With r²SCAN+rVV10, we obtain for anatase (TiO$_{2}$) a volume of 11 Å^3/atom. Experiment gives it a volume of 11.37 Å³/atom (298 K, diffraction).
With PET-OMat-S+D3(BJ) (machine-learned potential), we obtain for a 2D sheet of GaSe (remark: without LO-TO splitting) a highest optical phonon frequency at Γ of 301 1/cm.
Calculations on θ-Al2O3 in C2/m (+3% shear strain between [010] and [100]) with LDA yield an E$_{strain}$ of 3.172 meV/atom and a shear stress σ$_{s}$ of 3.657 GPa.
With r2SCAN, we obtain for Sr2In2AlPb in P3m1 (+1.2% uniaxial strain along [1-100]) a density of states within about 0.2 eV of the Fermi energy of 0.495 states/eV per atom.
Calculations on 3C-SiC in F-43m with PBE yield an energy relative to the Pmma phase of -772.2 meV/atom.
With r2SCAN, we obtain for B2 TiAu in Pm-3m a bulk modulus of 147 GPa.
Calculations on Si$_{6}$C$_{5}$Ge in Cm, no. 8 ((001) in-plane biaxial strain of +2.4%) with LDA yield a density of states within about 0.4 eV of the Fermi energy of 0.075 states/eV per atom.
Calculations on Ga$_{8}$P$_{7}$As in F$\bar{4}$3m, no. 216 (+2.25% equibiaxial strain in (111), other strain components zero) with PBE yield a mean nearest-neighbour (NN) spacing of 2.410 Å, a minimum first-shell distance around Ga of 2.397 Å and a maximum distance from Ga to its first-shell neighbors of 2.484 Å.
Calculations on ZrTiS$_{4}$ in P$\bar{3}$m1, no. 164 ((0001) in-plane biaxial strain of +3%) with PBE+D3(BJ) yield a strain perpendicular to the (0001) plane of -1.218 %.
With PBEsol, we obtain for HfCoNiSi$_{2}$ in I$\bar{4}$m2, no. 119 (strained +0.75% in shear between [100] and [001]) a magnetic moment of 0.1 μ_B/atom.
Calculations on a sheet of WS2 with PBE yield a frequency of the lowest Γ-point optical mode (negative values denote imaginary frequencies) of 283.7 1/cm.
Calculations on Ba$_{3}$MgVO$_{6}$ in C2/c, no. 15 with PBE+U yield a lattice constant a of 9.371 Å, a unit-cell parameter b of 10.27 Å, a cell parameter along the c axis of 7.158 Å and a lattice parameter β (conventional cell) of 95.50 degrees.
With r2SCAN, we obtain for CaMn3V4O12 in Cm a largest single-site spin moment (m$_{max}$) of 4.360 Bohr magnetons.
Calculations on SnGeO$_{2}$ in Imma, no. 74 with r²SCAN+rVV10 yield an E − E(P4/nmm ordering) of -10.94 meV/atom.
With LDA+U, we obtain for Bi$_{2}$FeAlO$_{6}$ in R3, no. 146 an electron effective mass m* of 2.36 m0.
With vdW-DF-C09, we obtain for LiMg$_{2}$Hg in Fm$\bar{3}$m, no. 225 an elastic stiffness c44 of 59.55 GPa, a VRH Poisson's ratio of 0.250, an aggregate compressional wave velocity V$_{P}$ of 4.287 km s⁻¹, a transverse wave speed c$_{T}$ in a polycrystalline solid of 2.475 km s⁻¹ and a θ$_{D}$ from elastic constants of 309.9 K.